- thortveitite-type Cu2As2O7, uniaxial [001] strain of +0.8%: r2SCAN meta-GGA largest atomic spin magnetic moment 0.705 μ_B, energy difference ΔE with respect to the unstrained lattice 0.133 meV atom⁻¹, uniaxial tensile stress (negative in compression) 0.590 GPa
- CsNpCuS3 in Cmcm: HISS largest atomic spin magnetic moment 2.898 μ_B
- CoBaSe2O8 in R-3, no. 148, ↑↑ spin arrangement: DFT (PBEsol) largest atomic spin magnetic moment 2.468 μ_B
- LaGdO3 in P63/mmc, no. 194: TPSSh largest atomic spin magnetic moment 6.733 μ_B
- Hf2UO6 in C2/m, no. 12: OFR2 largest atomic spin magnetic moment 1.955 μ_B
- VCa2O4 in I-42d, no. 122, in the ferromagnetic phase: HSE06 hybrid DFT largest atomic spin magnetic moment 0.921 μ_B, optical transition energy (median) 10.30 eV
- MnSe in P-3m1, no. 164: mTASK largest atomic spin magnetic moment 4.556 μ_B
- MoPbF6 in P312, no. 149, uniaxial [0001] strain of -3%: PBEsol+SOC largest atomic spin magnetic moment 1.656 μ_B, highest atom-resolved orbital moment m_L in absolute value 0.247 μ_B
- MnHgBr2 in C2/m, on the lattice of MnHgCl2: DFT (PBEsol) largest atomic spin magnetic moment 4.189 μ_B
- V2CuO6 in P-1, no. 2, -2.4% biaxial strain in (001), no Poisson relaxation: PBEsol+U largest atomic spin magnetic moment 0.674 μ_B; vs lab value: unstrained V2CuO6 (triclinic, P-1): ordered moment 0.7 μB (for Cu, 0 K, powder neutron diffraction with NMR extrapolation)
- MnMg7O8 in P4/mmm, no. 123, uniaxial [110] strain of -0.5%: DFT (PBEsol) largest atomic spin magnetic moment 4.369 μ_B, energy difference ΔE with respect to the unstrained lattice 0.252 meV atom⁻¹, uniaxial tensile stress (negative in compression) -1.462 GPa
- TaFePb2O6 in P4/mmm, no. 123, under biaxial strain of -1.2% in the (110) plane: LDA+U (remark: not the ground state) largest atomic spin magnetic moment 4.197 μ_B; vs lab value: unstrained TaFePb2O6 (alloy, R3m): ordered moment 3.08 μB (for Fe, 10 K, neutron powder diffraction)